DFT results

Calculations on HgMg₃S₂Se₂ (#160) with DFT-r2SCAN yield a V/N of 25.3 Å^3/atom.

Calculations on PtSn₂ (#140) with DFT-HSE06 yield a V/N of 20.9 Å^3/atom. In the lab, PtSn2 (Fm-3m) shows a volume of 22.25 Å³/atom (diffraction).

Calculations on cristobalite-type BO₄P (#82) (P = 8 GPa) with DFT-PBEsol yield a V/N of 9.4 Å^3/atom. Experimentally, BO4P (I-4) at ambient pressure has a volume of 10.38 Å³/atom (diffraction).

Calculations on O₂SrTl₂ (#166) with rev-vdW-DF2 yield a V/N of 21.0 Å^3/atom.

With DFT-PBEsol, we obtain for FrKCl2 (R-3m) a V/N of 36.6 Å^3/atom.

With r2SCAN+rVV10, we obtain for PtS₇Sn₃Te (#160) a V/N of 23.9 Å^3/atom.

Calculations on As₃Ga₂In₂P (#156) with PET-MAD-S 1.6 (machine-learned potential) yield a V/N of 25.0 Å^3/atom.

With DFT-r2SCAN, we obtain for H₂Lu₂SSe (#164) a V/N of 14.8 Å^3/atom.

With LAK, we obtain for MoTaW₂ (#225) a V/N of 16.9 Å^3/atom.

Calculations on O₄TaY (#36) with DFT-PBEsol yield a V/N of 13.0 Å^3/atom. When O4TaY (P2/c) is measured, the volume is 12.21 Å³/atom (diffraction).

With DFT-PBEsol, we obtain for BMg₃N₃ (#176) (P = 12 GPa) a V/N of 9.4 Å^3/atom. Measurements on BMg3N3 (P63/mmc) at ambient pressure find a volume of 12.46 Å³/atom (diffraction).

With PET-OMAD-S (machine-learned potential), we obtain for I₂Sn₃Te₂ (#12) a V/N of 36.0 Å^3/atom.

Calculations on B₃Cr (#166) with DFT-HSE06 yield a V/N of 7.7 Å^3/atom.

With PET-MAD-S 1.6 (machine-learned potential), we obtain for BiO₃Sc (#148) (P = 2 GPa) a V/N of 13.5 Å^3/atom. In the lab, BiO3Sc (C2) at ambient pressure shows a volume of 13.73 Å³/atom (diffraction).

With DFT-r2SCAN, we obtain for CGe (#136) a V/N of 12.5 Å^3/atom.

Calculations on Ca₃OSi (#74) with DFT (LDA) yield a V/N of 19.6 Å^3/atom. Experimentally, Ca3OSi (Pnma) has a volume of 20.98 Å³/atom (diffraction).